Computed values

With PET-MAD-S 1.6 (machine-learned potential), we obtain for B2Al3P2As3 (Imm2) (remark: without LO-TO splitting) a highest zone-center phonon frequency of 647 cm⁻¹. With Stillinger-Weber (force field), we obtain for ordered HgS0.5Te0.5 (P3m1) (ε_[0001] = +1%, uniaxial) a volume of 29 Å³ per atom. With WC, we obtain for MoSnS4 (Imma) a formation energy of -0.5 eV per atom. Calculations on AlIn2PAs2 (Imm2) (shear strain of +4.5% between the [010] and [001] directions) with r2SCAN yield a mean distance to the nearest neighbour of 2.481 Å, a shortest distance from As to its first shell of neighbours of 2.429 Å and a longest distance from As to its first shell of neighbours of 2.658 Å. With PBE+rVV10L, we obtain for WSTe (P3m1) (on the lattice of HfSTe) (remark: doubtful) a density of states within about 0.2 eV of the Fermi level of 0.406 states/eV per atom. Calculations on a freestanding sheet of tin monosulfide (uniaxial strain ε_xx = +0.8%, x ∥ shortest lattice vector) with LDA yield an ionization potential of 4.8 eV. Calculations on ordered Cd0.5Zn0.5Te (Pmm2) (biaxially strained by +1.5% in the (001) plane, cell otherwise fixed) with PBE yield a mean electron effective mass of 0.06 electron masses. Calculations on ordered Ta0.5Nb0.5N (P3m1) with PBEsol yield a formation energy of -0.9 eV per atom. Calculations on WMo3S8 (P-6m2) with r2SCAN+rVV10 yield a volume of 18 Å³ per atom. Calculations on InSc5Y2N8 (Cmmm) (shear strain of +2.25% between the [010] and [001] directions) with r2SCAN yield a calculated band gap of 0.8 eV. With LDA, we obtain for ReWSe4 (P-6m2) a density of states within about 0.2 eV of the Fermi level of 0.587 states/eV per atom and a largest spin moment on one atom of 0.000 μB. With PBEsol, we obtain for RuCo2Si6 (P-3m1) (+1% biaxial strain in the (11-20) plane) (remark: doubtful) an energy relative to the unstrained cell of 2.142 meV/atom. Calculations on Tl2CoBa2O6 (Cm) with PBE+U yield a largest spin moment on one atom of 2.560 μB. With LDA, we obtain for wurtzite boron nitride (remark: without LO-TO splitting) a highest zone-center phonon frequency of 1133 cm⁻¹. When BN (hexagonal, AA' stacking, P63/mmc) is measured, the highest zone-centre phonon is 1367 cm⁻¹ (infrared spectroscopy). With r2SCAN, we obtain for a freestanding sheet of niobium ditelluride (remark: without LO-TO splitting) a highest zone-center phonon frequency of 267 cm⁻¹. Calculations on laffittite (HgAgAsS3) with r2SCAN+D3(BJ) yield a volume of 22 Å³ per atom. Measurements on it find a volume of 21.86 Å³/atom (diffraction).